Simulation summary

As measured, Te (P3221) has a volume of 33.99 Å³/atom (diffraction).
Q: What does GGA-PBE give for Te-I?
A: The average volume per atom is 34.6 Å³/atom.

Q: What does MACE-MPA-0 (machine-learned potential) give for ordered PbS0.2Se0.8 (space group I4/mmm, no. 139) (-0.75% biaxial strain in the (110) plane)?
A: The average volume per atom is 29.3 Å³/atom.